Calculated properties

crystal, space group, system, functional, result, measured
VMoS3Se, No. 156, "vanadium-site Bi, 1-in-4 replacement", DFT-LDA, electronic density of states near the Fermi level (within about 0.4 eV) 0.362 states/eV per atom; net spin magnetization integrated over the cell 0.002 μ_B; largest local spin magnetic moment μ_spin 0.000 μ_B, -
normal spinel SnZn2O4, -, -, HSE06@PBE, calculated widest DOS gap near the Fermi level EF 2.348 eV; calculated gap between the highest occupied and lowest unoccupied levels 2.348 eV, -
antiperovskite InTi3C, -, -, GGA-PBEsol, cell length a 4.200 angstrom, a = 4.199 Å (perovskite)
ordered Cd0.25Mg0.5Zn0.25S0.75Se0.25, No. 8, -, r2SCAN+rVV10, ΔEf -1.24 eV per atom, -
B1 NbC, -, "C-site Si, doped with 25% silicon", WC, electronic density of states near the Fermi level (within about 0.4 eV) 0.441 states/eV per atom, -
InAlGa2O6, R3, -, GGA-PBE, enthalpy of mixing ΔH_mix from the R3 end members InAl3O6 and InGa3O6 1.424 meV per atom, -
Al5As4Sb, R3m, "Ge substituting for Al (site 1 of 5), 1 in 20", DFT-LDA, calculated gap between the highest occupied and lowest unoccupied levels 0.000 eV, -
ZrTi3Si4, Pm, "neutral Zr-on-Ti antisite (site 2 of 3), 32-atom cell, from the pure elements", PET-MAD-S 1.6 (machine-learned potential), ΔEf -0.14 eV, -
scandium vanadium silicide ScVSi4, No. 22, -, GGA-PBEsol, ΔEf -0.47 eV per atom, -
Si9C8As, No. 160, dopants far apart, SCAN, calculated widest DOS gap near the Fermi level EF 2.203 eV; calculated gap between the highest occupied and lowest unoccupied levels 0.000 eV, -
rutile HfO2(001) surface, -, thickness t = 4.8 Å, revTPSS, calculated minimum direct band gap 2.788 eV, "bulk HfO2 (monoclinic, P21/c): smallest direct gap 5.61 eV (powder, 300 K, diffuse reflectance)"
ordered BaZr0.5Ti0.5O3, No. 225, "neutral Zr vacancy, 40 atoms per supercell", r²SCAN, average outward movement of the atoms coordinating the defect site 0.111 angstrom; largest displacement magnitude among host-lattice atoms 0.117 angstrom, -